Simulation summary

Q: What does optB88-vdW give for a (001) thin film of Sn₃Pd₄Mg₂ (approximately 9 Å in thickness, {0001}-oriented in the parent hexagonal frame, silicon in place of the outermost tin)?
A: The electron work function is 5.1 eV.

Task: estimate the WC result for arsenic incorporated on the selenium sublattice (site 2 of 3) in Zn₅S₂Se₃ [Cm, #8] (sublattice concentration 1/9).
Answer: calculated max. energy gap near EF 1.289 eV and calculated energy gap between occupied and unoccupied states 0.000 eV
Measurements on ZnS0.4Se0.6 (alloy, F-43m) find a band gap of 2.83 eV (film, optical transmittance).

Q: What does GGA-PBEsol give for the (11-20) surface of AgCl [R3m] (10.4 Å film)?
A: The electron affinity (EA) is 4.9 eV.
In the lab, AgCl (Fm-3m) shows an electron affinity of 3 eV.

Task: estimate the r²SCAN result for a neutral antimony vacancy (4-fold site) in SnPd₄Ba₂Sb₃ [P-4m2, #115] (simulation box of 30 atoms).
Answer: density of states within about 0.4 eV of the Fermi energy 0.538 states/eV per atom

Q: What does DFT-LDA give for lead incorporated on the sodium sublattice in InNaK₂Br₄ [P2/m, #10] (sublattice concentration 1/4)?
A: The total spin magnetic moment of the cell is 1 μ_B and the largest local magnetic moment (spin contribution) is 0.285 μ_B.

Q: What does r²SCAN give for Au₄Ca₄ZrBa₇ [Imm2, #44] (distant pair) (remark: doubtful)?
A: The pair binding energy (negative = bound) is -0.107 eV.

Q: What does DFT-LDA give for calcium incorporated on the copper sublattice in Cu₂SrO₃ [Cmmm, #65] (sublattice concentration 1/12) (remark: doubtful: it includes the strain energy of another functional's geometry)?
A: The substitutional energy is -4.4 eV.

Task: estimate the HSE result for a CoIrTa₄(101) slab [P4/mcc, #124] (3.9-Å-thick slab).
Answer: density of states within about 0.2 eV of the Fermi energy 0.862 states/eV per atom

Q: What does DFT-LDA give for CuAg [R-3m, #166]?
A: The density of states within about 0.4 eV of the Fermi energy is 0.281 states/eV per atom.

Q: What does optB88-vdW give for a (001) film of Ti2NbGe6 (about 14 Å thick ({0001} on the underlying hexagonal axes), with Zr for the outermost Ti)?
A: The density of states within about 0.2 eV of the Fermi energy is 0.531 states/eV per atom.

Q: What does EAM (force field) give for NiCoZr₄ [Cmme, #67]?
A: The mean atomic volume is 18 Å3/atom.

Task: estimate the HSE result for a Zn₂BeS₃(010) slab [Imm2, #44] (11.0-Å-thick slab).
Answer: valence band maximum below the vacuum level 6.6 eV